Computed values

- In3Al2AsSb4 (C2), (100) surface, 9.9 Å film: r2SCAN E_vac − E_VBM 5.00 eV
- trigonal As2CoO6 (P-31m, #162), (10-11) surface, 12.1 Å thick: EV93 (remark: not the ground state) electron affinity χ 4.99 eV
- tetragonal ruthenium oxide (P4_2/mnm, #136), (110) surface, 6.3 Å thick: r2SCAN calculated E_g 0.00 eV [measured: bulk RuO2 (P42/mnm): band gap = 0 eV (a metal, no gap)]
- Ti2C (Pnma), (100) surface, 14.9 Å film: HSE06 work function φ 2.48 eV
- rhombohedral CTi4 (R-3m, #166), (10-11) surface, 10.3 Å thick: r2SCAN+D3(BJ)-ATM work function φ 3.15 eV
- orthorhombic CoIr4Y (Cmmm, #65): PBEsol atomic volume 16.1 Å³/atom
- tetragonal Co8HfRu2Zr (P-4m2, #115): r2SCAN volumetric mass density 10.18 g/cm3, mean nearest-neighbor separation 2.509 Å, mean separation ⟨d⟩ between zirconium and its 16 closest neighbors 2.835 Å, mean separation ⟨d⟩ between hafnium and its 16 closest neighbors 2.823 Å
- tetragonal Hf3PbZn2 (P4/mmm, #123): MACE-MPA-0 (machine-learned potential) (remark: doubtful: it relaxed to a cell whose proportions differ from the given one's by over 8%) single-crystal elastic constant C44 38.24 GPa, Poisson's ratio from the Hill-averaged bulk and shear moduli 0.371, longitudinal sound speed in the polycrystalline material 3.382 km s⁻¹, shear sound speed (polycrystalline) 1.533 km s⁻¹, Debye characteristic temperature from elastic data 189.9 K